{"formula": "GeAs₂Te₄", "sg": "R3m", "xc": "HSE06 hybrid DFT", "remark": "without spin-orbit coupling", "calculated bandgap [eV]": 0.1}
{"formula": "Nb₂PdSe₆", "sg": "C2/m", "xc": "DFT (PBEsol)", "calculated bandgap [eV]": 0.0}
{"formula": "Gd15Cu16ScO48", "sg": "R3", "xc": "HSE06 hybrid DFT", "calculated bandgap [eV]": 1.9}
{"formula": "delafossite CuRhO2", "sg": "R-3m", "lab value": "band gap 1.9 eV (3-layer polytype, powder, absorption edge in diffuse reflectance)", "xc": "r2SCAN meta-GGA", "calculated bandgap [eV]": 1.0}